Computed values

LiPdGa2 in Fm-3m; PBE; length of lattice vector a 6.190 Å [measured: a = 6.055 Å (diffraction)]